HSE06@PBE run on 2H-WSe2 finished: calculated minimum vertical band gap = 1.982 eV [expt.: smallest direct gap 1.62 eV (300 K, piezoreflectance)]
rigid-ion Morse (force field) run on TiSiO4 [Cmmm], -1.5% biaxial strain in the (001) plane finished: wavenumber of the lowest-lying optical phonon at the Brillouin zone centre (negative if imaginary) = -82.95 1/cm
HSE06+D3(BJ) run on Al2NP [P3m1, #156], -0.75% biaxial strain in the (0001) plane finished: calculated bandgap energy = 0.2 eV
optB86b-vdW run on Sc2AlN3 [I4/mmm, #139], +3% uniaxial strain along [110] finished: wavenumber of the lowest-lying optical phonon at the Brillouin zone centre (negative if imaginary) = -160.8 1/cm
GGA-PBE run on MgCd2Zn5S8 [P3m1], on the lattice of MgCd2Zn5Se8 finished: calculated bandgap energy = 1.2 eV
rSCAN run on SnGeSi2O8 [Imm2, #44] finished: harmonic average of the effective mass of holes over crystal directions = 1.371 m0
GGA-PBEsol run on tetragonal HfO2, -0.5% biaxial strain in the (001) plane finished: ε⊥ (normal to the (001) plane) = 0.231 %
GGA-PBE run on Pb2SnSe3 [P-3m1, #164], at 3 GPa finished: ΔV/V = -5.497 %
PBE+D3(BJ) run on Ga4TeSe2S [R3m, #160], -2.25% uniaxial strain along [11-20], other dimensions held (remark: doubtful: the gap is so narrow that the bands may be inverted) finished: harmonic average of the effective mass of holes over crystal directions = 0.241 m0
PET-OMat-S (machine-learned potential) run on CoNi4Pd5 [P-6m2, #187] finished: elastic tensor component C44 = 47.13 GPa, VRH Poisson's ratio = 0.353, isotropic aggregate VP = 4.974 km/s, vt (polycrystal) = 2.374 km/s, elastic-constant Debye temperature TD = 335.3 K
MACE-MPA-0 (machine-learned potential) run on Al3Te4 [Fd-3m] finished: ΔHf = -0.4 eV atom⁻¹
GGA-PBEsol run on CoNiGeSi [Pmm2, #25] finished: unit-cell parameter a = 2.952 Å, unit-cell parameter b = 3.363 Å, length of lattice vector c = 4.776 Å, ρ_calc = 7.649 g/cm^3, ⟨dNN⟩ = 2.352 Å
r²SCAN run on dyscrasite (Ag3Sb) [Pmm2, #25], -2% uniaxial strain along [001] finished: atomic volume = 20 Å³/atom [expt.: unstrained Ag3Sb (Pmm2): volume 18.69 Å³/atom (diffraction)]
GGA-PBE run on AlSn [P-6m2, #187], -4.5% uniaxial strain along [0001] (remark: without LO-TO splitting) finished: ω_max(Γ) = 230 1/cm
PET-OMat-S (machine-learned potential) run on Ta3Te4 [C2/m, #12] finished: wavenumber of the lowest-lying optical phonon at the Brillouin zone centre (negative if imaginary) = 63.60 1/cm
GGA-PBEsol run on Nb6RhPt [P4/mmm, #123] finished: calculated bandgap energy = 0.0 eV
r²SCAN run on W2CoPt [Pmm2, #25] finished: ΔHf = 0.0 eV atom⁻¹
GGA-PBE run on LaSc2BiO6 [R32, #155] finished: unit-cell parameter a = 5.792 Å, length of lattice vector c = 13.96 Å, ρ_calc = 6.555 g/cm^3, ⟨dNN⟩ = 2.155 Å
GGA-PBE run on fcc Ru finished: atomic volume = 14 Å³/atom [expt.: Ru (P63/mmc): volume 13.55 Å³/atom (diffraction)]
GGA-PBE run on ZrV3Si4 [Pm, #6] finished: ΔHf = -0.5 eV atom⁻¹
PBE+D3(BJ) run on ordered Hf0.75Zr0.25Se2 [C2/m, #12], -2.4% biaxial strain in the (100) plane, other dimensions held finished: ⟨dNN⟩ = 2.649 Å, shortest Se–neighbor distance in the first coordination shell = 2.646 Å, maximum first-shell Se–neighbour separation r_max = 2.666 Å
GGA-PBEsol run on Mn2Pt3Ni3 [P4mm, #99] finished: net magnetic moment μ = 1.1 Bohr magnetons per atom
PW91 run on TiWCN [P3, #143] finished: density of states N(E) averaged over approximately EF ± 0.4 eV = 0.356 states/eV per atom
PET-OMat-S (machine-learned potential) run on hexagonal Ni2In [P63/mmc], at 2 GPa finished: atomic volume = 14 Å³/atom [expt.: Ni2In (P63/mmc) at ambient pressure: volume 13.56 Å³/atom (diffraction)]
GGA-PBEsol run on GaB2N2P [P3m1, #156], at 5 GPa finished: electron effective mass m* = 0.40 m0
GGA-PBE run on TiRuIr2O8 [Pmmm, #47], +2% biaxial strain in the (001) plane, other dimensions held finished: density of states N(E) averaged over approximately EF ± 0.4 eV = 0.547 states/eV per atom, E(ε) − E(0) = 17.21 meV atom⁻¹, mean in-plane stress σ∥ (positive = tensile) = 12.14 GPa
GW (G0W0 from PBE) run on ordered Sc0.5Al0.5N [P3m1, #156] finished: calculated minimum vertical band gap = 4.471 eV
MEAM (force field) run on Pd3Fe [Pmmn, #59] finished: atomic volume = 14 Å³/atom
PET-OMat-S (machine-learned potential) run on In3AlGa2P6 [P31m] finished: atomic volume = 24 Å³/atom
TPSS run on HfTiNbN3 [P-3m1, #164] finished: density of states N(E) averaged over approximately EF ± 0.4 eV = 0.395 states/eV per atom
GGA-PBEsol run on Rb2AgInBr6 [Fm-3m, #225], -1.2% biaxial strain in the (001) plane finished: ρ_calc = 4.595 g/cm^3, ⟨dNN⟩ = 2.899 Å, shortest Br–neighbor distance in the first coordination shell = 2.666 Å, maximum first-shell Br–neighbour separation r_max = 2.794 Å, ε⊥ (normal to the (001) plane) = 1.005 %
GGA-PBE run on AlInPAs [R3m, #160], +0.8% biaxial strain in the (11-20) plane finished: calculated bandgap energy = 0.9 eV